Tm(SO4)(OH) (P21/c): theory against experiment

Volume
- calculated, DFT (r2SCAN): 10.65 Å³/atom
- lab: 10.72 Å³/atom (100 K, diffraction)